First-principles data

## fcc aluminum
GGA-PBEsol results
room-temperature resistivity: 2.3 micro-ohm cm
lab value: resistivity 2.67 μΩ cm (fcc, 293 K)

## cubic gallium phosphide
LDA results
harmonic mean of the directional hole effective masses: 0.201 m0
lab value: hole mass 0.6 m_e (single value)

## AuGa2 (Fm-3m), uniaxially strained by +3% along [001], zero transverse strain
PBE+D4 results
DOS near EF (about ±0.2 eV): 0.323 states/eV per atom
average band velocity magnitude at EF: 10.97 10⁵ m/s
elastic strain energy: 6.015 meV per atom
stress along the uniaxial loading direction (positive for tension): 3.047 GPa

## WTa2Pt (P4/mmm)
GGA-PBEsol results
lowest optical phonon frequency at Γ (imaginary shown as negative): 47.07 1/cm

## LaNi2P2 (I4/mmm)
GGA-PBEsol results
average volume per atom: 14.9 Å^3/atom
lab value: volume 15.47 Å³/atom (diffraction)

## 2H-SnS2 (P-3m1), +0.8% biaxial strain in the (0001) plane
GW (G0W0 from PBE) results
calculated electronic band gap: 1.85 eV
lab value: unstrained SnS2 (berndtite, P-3m1): band gap 2.1 eV

## rock-salt TlBr (Fm-3m)
GGA-PBE results
average volume per atom: 38.8 Å^3/atom
lab value: TlBr (Pm-3m): volume 31.52 Å³/atom (diffraction)

## hcp rhenium (P6_3/mmc)
GGA-PBE results
lowest optical phonon frequency at Γ (imaginary shown as negative): 88.63 1/cm

## silicon carbide (P6_3/mmc)
rSCAN results
remark: doubtful: it includes the strain energy of another functional's geometry
energy relative to wurtzite: 852.6 meV per atom

## palladinite (palladium oxide)
PET-OMAD-S (machine-learned potential) results
stiffness matrix element C44: 29.06 GPa
Hill-averaged Poisson ratio: 0.405
vL (polycrystal): 5.066 km s⁻¹
transverse wave speed cT in a polycrystalline solid: 2.028 km s⁻¹
θD from elastic constants: 296.2 K

## tungsten phosphide (I4_1md)
BLYP results
average volume per atom: 15.5 Å^3/atom
lab value: WP (Pnma): volume 14.39 Å³/atom (diffraction)

## Au5Sn (R32), +0.8% uniaxial deformation along [0001]
MACE-MPA-0 (machine-learned potential) results
average volume per atom: 19.0 Å^3/atom
lab value: unstrained Au5Sn (R32): volume 17.88 Å³/atom (diffraction)